Computed values

In the lab, bulk TiGe2 (Fddd) shows a band gap of 0 eV (metallic, no gap). Within r2SCAN meta-GGA, the (001) surface of TiSi2-type titanium digermanide (13.1 Å thin film) is found to have a calculated band-gap energy of 0.00 eV.
Experimentally, bulk Al2O3 (θ, C2/m) has a band gap of 7.4 eV. Within HSE06 hybrid DFT, the (001) surface of theta-Al2O3 in C2/m (10.9 Å film) is found to have a calculated band-gap energy of 4.42 eV.
Within DFT (PBE), a sheet of Si2Ge2H is found to have a calculated band-gap energy of 0.49 eV.
The (11$\bar{2}$0) surface of O3-type sodium cobalt oxide (8.8 Å thin film) was studied in PW91 (remark: doubtful: so small a gap may close between the k-points), where its calculated band-gap energy equals 0.03 eV.
Within HSE06@PBE, vacancy-ordered double perovskite Cs2PbCl6 in Fm-3m is found to have a calculated band-gap energy of 2.56 eV.
Within HSE06 hybrid DFT, the (0001) surface of WSn$_2$ in P6$_2$22 (10.0 Å thin film) is found to have a calculated band-gap energy of 0.00 eV.
The (010) surface of K$_4$HfCS$_6$ in Imm2 (17.0 Å thin film) was studied in DFT (PBEsol), where its calculated band-gap energy equals 1.61 eV.
Within HSE06@PBE, a 2D form of InGaSe$_2$ in Pm (2 ML) is found to have a calculated band-gap energy of 1.82 eV.
Experimentally, WS2 (P63/mmc) has an optical gap of 1.98 eV (nanostructure, 1 layer, room-temperature photoluminescence). A 2D form of tungsten disulphide (WS$_2$) in P6$_3$/mmc (4 ML) was studied in HSE06@PBE, where its calculated band-gap energy equals 1.53 eV.
Within vdW-DF, Al$_5$N$_3$As$_2$ in I$\bar{4}$m2 is found to have a calculated band-gap energy of 0.00 eV.
In experiments on bulk Cd3ZnO4 (alloy, Fm-3m), the optical gap is 2.8 eV. Within r²SCAN0+D4, the (010) surface of Cd$_3$ZnO$_4$ in C2/m (6.6 Å thin film) is found to have a calculated band-gap energy of 2.18 eV.
A 2D form of GeSb$_2$Se$_2$Te$_2$ in R3m (2 ML) was studied in HSE06 hybrid DFT (remark: doubtful: the gap is so narrow that the bands may be crossed or inverted), where its calculated band-gap energy equals 0.09 eV.
Within DFT (PBE), Li$_2$BiNbO$_6$ in Amm2 is found to have a calculated band-gap energy of 0.35 eV.
The (010) surface of BeCd2SSe2 in Imm2 (12.3 Å film) was studied in HSE06@PBE, where its calculated band-gap energy equals 2.19 eV.
Within HSE06@PBE, Rb2CaH4 in I4/mmm is found to have a calculated band-gap energy of 4.47 eV.
Within HSE06 hybrid DFT, a (10-10) film of ZrS (about 12 Å thick, with Se for the outermost S) is found to have a calculated band-gap energy of 0.00 eV.